Within r2SCAN, V₂Rh₅Ge (Pbam) (remark: the magnetic order is undecided) is found to have a max. atomic moment of 1.18 μB, a net magnetization of 0.00 T, a magnitude of the spin polarisation of the Fermi-level density of states of 0.00 % and an energy of the lowest non-ferromagnetic order relative to the ferromagnetic state of -5 meV per magnetic atom.
Hf₄N₅ (I4/m) was studied in r2SCAN, where its ΔEf equals -1.85 eV atom⁻¹.
Within HSE06, Ca₃Al₃N₅ (P-1) is found to have a magnetic moment per atom of 0.00 μ_B/atom.
The (001) surface of Cu2MgO3 (Pmmn) was studied in r2SCAN (remark: on (001), next to Cu and O), where its r2SCAN activation energy for dissociation of adsorbed H₂ equals 1.13 eV, its H₂ dissociation barrier starting from the gas-phase molecule at the r2SCAN level equals 1.019 eV and its ETS for H₂ dissociation in r2SCAN equals 1.02 eV.
Within r2SCAN, Lu2MnS4 (Fd-3m) is found to have a ρ_calc of 5.47 g cm⁻³, an E_compound − E_competing phases of -5 meV per atom and a cohesion energy of 5.37 eV atom⁻¹. Measurements on it find a density of 5.44 g/cm³ (spinel).
Within r2SCAN+U, Cr2V4O13 (P21/c) is found to have an atomic volume of 14.4 Å3/atom. As measured, Cr2V4O13 (P21/c) has a volume of 14.33 Å³/atom (298 K, diffraction).
The (110) surface of L12 Cu3Ag (Pm-3m) was studied in r2SCAN, where its surface energy γ equals 1.46 J m⁻².
Within the study of adsorption in HSE06+D4 (starting from r2SCAN's structures), the (111) face of calcia (CaO) is found to have an energy change on fluorine adsorption using the HSE06 hybrid functional with Grimme's D4 dispersion of -1.161 eV.
Pm₆CuS₅ (C2/m) was studied in r2SCAN, where its ΔEf equals -1.98 eV atom⁻¹.
The V_O⁰ defect in Ni₅ZrO₄(BO₃)₂ (Pmc2₁) (at the O-rich extreme) was studied in r2SCAN+U, where its energy of formation equals 4.54 eV.
Ag16Hg7PdGe8O32 (P1) was studied in HSE06, where its theoretical bandgap energy equals 1.28 eV.
Within r2SCAN, AgCuP₂S₂ (P2₁/m) is found to have a ρ_calc of 4.34 g cm⁻³, an E_compound − E_competing phases of 36 meV per atom and a cohesion energy of 3.45 eV atom⁻¹.